First-principles data

GeN₂OSi (P2₁), +2% uniaxial strain along [010]
functional: GW (G0W0 from PBEsol)
theoretical direct band gap: 5.689 eV

ordered In₀.₅Ga₀.₅P (P3m1), +2% uniaxial strain along [0001]
functional: PBEsol+D3(BJ)
theoretical direct band gap: 0.656 eV
experiment: unstrained In0.5Ga0.5P (alloy, F-43m): band gap = 1.9 eV (295 K)

Zn2SSe (P3m1), at 3 GPa
functional: HSE06
theoretical direct band gap: 2.625 eV

rock-salt ClRb
functional: HSE06
theoretical direct band gap: 6.179 eV
experiment: band gap = 8.29 eV

O₂SnZn (Pmm2), at 4 GPa
functional: PBE0@PBE
theoretical direct band gap: 2.566 eV

ordered In₀.₇₅Al₀.₂₅N (P3m1)
functional: r2SCAN+rVV10
theoretical direct band gap: 0.576 eV

Cd₆S₂Se₃Te (P31m)
functional: TASK
theoretical direct band gap: 2.259 eV

SnCdS2 (P-6m2)
functional: r²SCAN
theoretical direct band gap: 0.813 eV

HfZrO4 (P-4m2), +3% uniaxial strain along [110]
functional: HSE06@PBE
theoretical direct band gap: 6.091 eV

stannite-type Cu₂HgSiTe₄
functional: r2SCAN+D3(BJ)
theoretical direct band gap: 0.346 eV

ordered Ge₀.₆₂₅Si₀.₃₇₅ (P3m1), +2.4% biaxial strain in the (0001) plane, other dimensions held
functional: r²SCAN
theoretical direct band gap: 0.314 eV

CsKPb2Cl6 (P4/mmm), on the lattice of CsKSn2Cl6
functional: HSE06@PBE
theoretical direct band gap: 2.201 eV

ordered In₀.₇₅Ga₀.₂₅Se (Cm), +2.4% uniaxial strain along [010]
functional: LDA
remark: doubtful: the gap is so narrow that the bands may be crossed or inverted
theoretical direct band gap: 0.094 eV

Cu₃SeTaTe₃ (R3m), +2.4% biaxial strain in the (10-10) plane, other dimensions held
functional: r2SCAN0
theoretical direct band gap: 3.257 eV

AlBNP (P3m1), +1% biaxial strain in the (0001) plane
functional: r²SCAN
theoretical direct band gap: 1.528 eV

orthorhombic LaYO3 (Pnma)
functional: HSE06@PBE
theoretical direct band gap: 7.075 eV

IMn₂P (Cm), -3% uniaxial strain along [100]
functional: HSE06
theoretical direct band gap: 2.529 eV
maximum site-projected spin moment: 4.257 Bohr magnetons

trigonal Te, +1% biaxial strain in the (0001) plane
functional: HSE06
theoretical direct band gap: 0.717 eV
experiment: unstrained Te (P3121): band gap = 0.34 eV (300 K)

HfO₆Sn₂ (I4/mmm)
functional: SCAN
theoretical direct band gap: 1.607 eV

WZ AlAs, on the lattice of GaAs
functional: HSE06
theoretical direct band gap: 2.557 eV
experiment: unstrained AlAs (cubic, F-43m): smallest direct gap = 2.95 eV

Pb2SSe (R-3m)
functional: rev-vdW-DF2
theoretical direct band gap: 0.417 eV
experiment: PbS0.5Se0.5 (alloy, Fm-3m): band gap = 0.33 eV (300 K)

zinc-blende CHf, +3% uniaxial strain along [001]
functional: GLLB-SC
theoretical direct band gap: 1.013 eV

AlBa2NbO6 (P4/mmm)
functional: HSE06@PBE
theoretical direct band gap: 2.738 eV

MgPbS₂ (Pmmn)
functional: GW (G0W0 from PBE)
theoretical direct band gap: 2.088 eV